DFT (r2SCAN) gives Si5C2Sn3 (Cm) (+1% uniaxial strain along [010]) (remark: doubtful: the k-mesh, or the interpolation on it, may be too coarse) an energy difference ΔE with respect to the unstrained lattice of 0.478 meV atom⁻¹ and an applied uniaxial stress (σ > 0 for tension) of -0.220 GPa.
DFT (r2SCAN) gives monoclinic B2OTi3 (C2/m, monoclinic) a density of states within about 0.4 eV of the Fermi energy of 0.256 states/eV per atom.
DFT (r2SCAN) predicts that orthorhombic disilver trioxide (Ag2O3) (Fdd2, orthorhombic) (+2% isotropic strain within the (100) plane) has an a-axis lattice constant of 10.35 Å, a b-axis lattice constant of 13.18 Å, a lattice parameter c of 3.755 Å, a crystal density of 6.840 g/cm3, a mean nearest-neighbour (NN) spacing of 1.989 Å and a minimum first-shell coordination distance d_min of Ag of 1.962 Å. Experimentally, Ag2O3 (Fdd2) has a = 10.49, b = 12.869, c = 3.664 Å (diffraction, on the paper's own axes). Experimentally, unstrained Ag2O3 (Fdd2) has a density of 7.084 g/cm³.
DFT (r2SCAN) predicts that orthorhombic AlBa4Zn3 (Pmm2, orthorhombic) (under +0.75% shear between [100] and [001]) has a mean nearest-neighbour (NN) spacing of 2.953 Å, a minimum first-shell coordination distance d_min of Zn of 2.483 Å and a d_max from Zn to its first coordination shell of 2.499 Å.
DFT-PBEsol gives orthorhombic aluminum tetraoxycarbide (Al4CO4) (Cmc21, orthorhombic) (+0.5% axial strain in the [001] direction) a CBM effective mass of 0.38 m₀.
hybrid DFT (HSE06) gives murdochite-type Mg6MnO8 (-0.5% axial strain in the [001] direction) a largest atomic spin magnetic moment of 2.977 μB.
hybrid DFT (HSE06) predicts that orthorhombic S2Sc3Si (Immm, orthorhombic) (+0.5% isotropic strain within the (001) plane) has a calculated bandgap of 0.00 eV.
vdW-DF-C09 gives HfIr5Sn4 (P4/mmm) (remark: doubtful: it includes the strain energy of another functional's geometry) a ΔE_f of -0.13 eV/atom.
BEEF-vdW predicts that alpha-oxygen (remark: doubtful: it relaxed to a cell whose proportions differ from the given one's by over 8%) has a volume of 18.7 Å³/atom.
hybrid DFT (HSE06) gives 2H-strontium nickelate (+1.6% isotropic strain within the (11-20) plane) a volume of 12.2 Å³/atom.
hybrid DFT (HSE06) gives Li8SnGeO8 (Amm2) a calculated bandgap of 5.12 eV.
HSE06+BSE predicts that tetragonal Cs2H5In (P4/mmm, tetragonal) (+1% axial strain in the [110] direction) has a binding energy E_b of the lowest-energy direct exciton of 0.593 eV.
DFT (LDA) gives tetragonal NiO2Rb3 (P42/mnm, tetragonal) (FM ordering) a total magnetic moment per atom of 0.17 Bohr magnetons per atom.
DFT (LDA) gives Hf2GaN (R-3m) (remark: doubtful: it includes the strain energy of another functional's geometry) a ΔE_f of -1.44 eV/atom.
hybrid DFT (HSE06) gives tetragonal Au6GdSi2 (P4/mmm, tetragonal) an electron spin polarization in an energy window around E_F of 1.56 % and a largest atomic spin magnetic moment of 7.098 μB.
DFT (r2SCAN) predicts that Ag3Cu5 (P2/m) (-1.5% biaxial strain in the (001) plane) has a calculated bandgap of 0.00 eV.